Simulation summary

[PBEsol] Cd₂RuTa₃ (space group No. 123): atomic volume = 17.5 Å³/atom
[WC] CsI₅Li₃Rb (space group No. 8): atomic volume = 36.3 Å³/atom
[vdW-DF3-opt1] famatinite Cu₃S₄Sb: atomic volume = 19.2 Å³/atom; vs measured: volume 19.55 Å³/atom (diffraction)
[MACE-MPA-0 (machine-learned potential)] SrGeP2O8 (space group C2/m): atomic volume = 12.8 Å³/atom; vs measured: SrGeP2O8 (C2/c): volume 12.17 Å³/atom (293 K, diffraction)
[MACE-MPA-0 (machine-learned potential)] MgPb₂S₂Se₂Sn (space group No. 10): atomic volume = 26.0 Å³/atom
[vdW-DF3-opt1] ordered LiCl₀.₅I₀.₅ (space group No. 122), biaxial ε∥ = +1.5%, (001) plane: atomic volume = 25.5 Å³/atom
[HSE06+D3(BJ)] Mo₃NbS₄Se₂Te₂ (space group No. 156): atomic volume = 18.9 Å³/atom
[PBEsol] wurtzite-stannite Cu₂S₄SiZn: atomic volume = 17.5 Å³/atom; vs measured: volume 18.26 Å³/atom (296 K, diffraction)